Simulation summary

Within HSEsol, MnBO3 (space group R-3c) is found to have a largest atomic spin magnetic moment of 3.986 μ_B.
Within PBEsol, MoAlOF2 (space group P4/mmm) (on the lattice of MoInOF2) (remark: doubtful) is found to have a largest atomic spin magnetic moment of 0.299 μ_B.
C18H19F2FeN6O3S2 (space group Cc) was studied in HSE06, where its largest atomic spin magnetic moment equals 4.010 μ_B.
Within WC, ZrMnO4 (space group P21/c) (at 6 GPa) is found to have a largest atomic spin magnetic moment of 2.612 μ_B.
When Mn3WO6 (Ni3TeO6-type, R3) is measured, the ordered moment is 4.2 μB (for Mn, 5 K, neutron powder diffraction). Mn3WO6 (space group R-3) was studied in optB88-vdW+U (remark: not the ground state), where its largest atomic spin magnetic moment equals 4.598 μ_B and its median energy of optical excitations equals 5.585 eV.
Within vdW-DF-cx, Pb2MnMoO6 (space group I4/m) (remark: doubtful) is found to have a largest atomic spin magnetic moment of 3.417 μ_B.
H4CoO2F2 (space group C2/m) was studied in BEEF-vdW, where its largest atomic spin magnetic moment equals 2.698 μ_B.
Pb2Nd2ZnW2O12 (space group R-3) was studied in HSE06, where its largest atomic spin magnetic moment equals 2.826 μ_B.
Within LDA (VWN), UGa (space group P-6m2) (remark: doubtful) is found to have a largest atomic spin magnetic moment of 0.000 μ_B.
Within r2SCAN, CoAl2SO8 (space group Cmmm) (biaxial ε∥ = +0.8%, (001) plane) is found to have a largest atomic spin magnetic moment of 0.770 μ_B, an E_strain of 1.277 meV atom⁻¹ and a mean biaxial stress (tension positive) of 3.520 GPa.
Within HSE06+D3, AuFeIBr3 (space group P1) is found to have a largest atomic spin magnetic moment of 3.893 μ_B.
CaCr2O5 (space group P2_1/m) was studied in HSEsol (remark: not the ground state), where its largest atomic spin magnetic moment equals 1.688 μ_B.